ErV2Ga4 (I4/mmm): calculated and measured properties

### Volume
| source | value | notes |
|---|---|---|
| experiment | 16.22 Å³/atom | diffraction |
| MACE-MPA-0 (machine-learned potential) | 16.1 Å³/atom | calculated |
| r²SCAN | 15.95 Å³/atom | calculated |
| GGA-PBEsol | 15.71 Å³/atom | calculated |
| GGA-PBE | 16.31 Å³/atom | calculated |
| CHGNet 0.3.0 (machine-learned potential) | 16.24 Å³/atom | calculated |

### Lattice constant a
| source | value | notes |
|---|---|---|
| experiment | 6.585 Å | diffraction |
| GGA-PBEsol | 6.541 Å | calculated |

### Lattice constant c
| source | value | notes |
|---|---|---|
| experiment | 5.237 Å | diffraction |
| GGA-PBEsol | 5.139 Å | calculated |